Simulation summary

formula & space group & system & experimental value & method & remark & V/N [Å³/atom] \\
\hline
PdP$_2$ & C2/c & - & - & PBE & - & 17.1 \\
WC-type HfS & - & - & - & PET-OMat-S (machine-learned potential) & - & 17.1 \\
HfPbO4 & Cmmm & - & - & LDA & - & 12.9 \\
cubic SnK$_2$Br$_6$ & Fm-3m & -1.6% biaxial strain in the (001) plane & - & r²SCAN & - & 32.9 \\
PbBa$_3$S$_4$ & Pm-3m & - & - & r²SCAN & - & 31.9 \\
Sn3PbTe4 & Pm-3m & - & - & PBEsol & - & 31.6 \\
ReMoW$_2$Te$_8$ & Pmm2 & - & - & rev-vdW-DF2 & - & 25.4 \\
Al$_2$PSb & R3m & - & - & PBEsol & - & 24.6 \\
L12 Cu$_3$Pd & - & +2% biaxial strain in the (111) plane & unstrained Cu3Pd (Pm-3m): volume 12.56 Å³/atom (diffraction) & r²SCAN & - & 12.7 \\
GaTlSeTe & P-6m2 & -1.5% uniaxial strain along [1-100] & - & PBE+D3(BJ) & - & 29.7 \\
Ni$_3$PtGe$_4$ & Pm & +0.75% biaxial strain in the (100) plane & - & MACE-MPA-0 (machine-learned potential) & - & 14.7 \\
Si$_7$Ge & P-43m & - & - & r²SCAN & - & 20.4 \\
LaBi2RuO6 & R3 & - & - & PBE & - & 15.5 \\
NiIrSi$_2$ & Pmn2$_1$ & - & - & PBEsol & - & 13.2 \\
VGaO$_4$ & Cmmm & - & - & PBE & - & 10.2 \\
NbAlP$_2$Cl$_2$ & P2/m & - & - & rev-vdW-DF2 & - & 20.0 \\
purple plague (Al$_2$Au) & Fm-3m & - & volume 18.00 Å³/atom (diffraction) & WC & - & 18.3 \\
SiSe2 & P63/mmc & - & SiSe2 (Ibam): volume 28.25 Å³/atom (diffraction) & PBEsol+D3 & - & 19.3 \\
NbRuSr$_2$O$_6$ & I4/m & -0.8% biaxial strain in the (001) plane & - & r²SCAN & - & 12.5 \\
VHf$_2$C$_3$ & C2/m & - & - & r²SCAN & - & 11.2 \\
Li2PbSi & P63/mmc & - & - & PW91 & - & 22.9 \\
SnHgMn$_2$ & Pmmm & - & - & PBE & - & 18.0 \\
Hg$_2$SSe & P-4m2 & - & - & r²SCAN & doubtful & 27.9 \\
Al$_2$GaScN$_4$ & P3m1 & - & - & PET-OMat-S (machine-learned potential) & - & 11.9 \\
PbOs & P2$_1$3 & - & - & r²SCAN & - & 19.1 \\
Sc$_2$O$_3$ & R3m & +0.5% uniaxial strain along [1-100] & unstrained Sc2O3 (Ia-3): volume 11.92 Å³/atom (diffraction) & PET-OMat-S+D3(BJ) (machine-learned potential) & - & 12.3 \\
cubic GeTe & - & - & volume 26.81 Å³/atom (diffraction) & MS2 & - & 25.4 \\
Hg$_2$Zn$_2$Se$_3$Te & Pm & -1.2% uniaxial strain along [100] & - & Stillinger-Weber (force field) & - & 26.4 \\
Al2NP & P3m1 & at 10 GPa & - & PET-OMat-S (machine-learned potential) & - & 14.1 \\
Al$_2$PAs & R3m & -1.2% biaxial strain in the (11-20) plane & - & PBE+D4 & - & 21.2 \\
Pt$_2$AgNi & P4/mmm & - & - & MACE-MPA-0 (machine-learned potential) & - & 15.0 \\
Al$_3$Ag & Cmmm & +1.6% uniaxial strain along [010] & - & EAM (force field) & - & 16.7 \\